Calculated properties

Formula, Space group, Case, expt., Functional, Shear modulus G [GPa], Modulus of elasticity [GPa]
Cs2LiBiF6, "Fm-3m, no. 225", -, -, r²SCAN, 14, 37
Gd3CuO6, P-1, -, -, r²SCAN+U+rVV10, 59, 154
Nb3AlC2, P63/mmc, -, -, r²SCAN, 148.5, 362
simple cubic arsenic, -, no spin, As (R-3m): Young's modulus 39.8 GPa, r²SCAN, 51.6, 129
Mg2HgZnS4, "I-42m, no. 121", -, -, r²SCAN+rVV10, 21, 58
cubic zirconium carbide, -, -, "shear modulus 165 GPa (NaCl type), Young's modulus 400 GPa (B1)", r²SCAN, 172, 413
FeSb2, Pnnm, -, -, r²SCAN, 64, 152
Nb4O5, "P42/nmc, no. 137", -, -, r²SCAN, 127, 325
Ba4P2O, I4/mmm, -, -, r²SCAN+rVV10, 24, 62
K2HgGeSe4, "I-42m, no. 121", -, -, r²SCAN, 12, 32
Ba2Ca2As2O, "I4/mmm, no. 139", -, -, r²SCAN, 34, 82
V8O15, "P-1, no. 2", -, -, r²SCAN+U, 102, 263
Pb3SnTe4, "P4/mmm, no. 123", -, -, r²SCAN+rVV10, 28.4, 70
Bi6SbO12, "R-3, no. 148", -, -, r²SCAN, 27, 74
Ra2Cu2VF12, "P-1, no. 2", -, -, r²SCAN+U, 22, 58
Sc4Pt7Ge6, "Im-3m, no. 229", -, -, r²SCAN, 56, 151
ε-tantalum nitride, "P-62m, no. 189", -, "Young's modulus 575.65 GPa (ε, 293 K)", r²SCAN, 199, 497
MnRuAs, P-62m, -, -, r²SCAN, 74, 195
Li11Mn12(BO3)12, "P1, no. 1", -, -, r²SCAN+U, 30, 81
CuBe4Al, F-43m, -, -, r²SCAN, 118, 272
RbMg4As3, "P4/mmm, no. 123", -, -, r²SCAN, 16.4, 41.3
chromium diboride, "R-3m, no. 166", -, "CrB2 (P6/mmm): shear modulus 175 GPa (single crystal, 300 K, rectangular parallelepiped resonance), Young's modulus 540 GPa", r²SCAN, 251, 580
Cu7Si, "Fm-3m, no. 225", -, -, r²SCAN, 56, 151
Lu5Pt4, Pnma, -, -, r²SCAN, 24, 68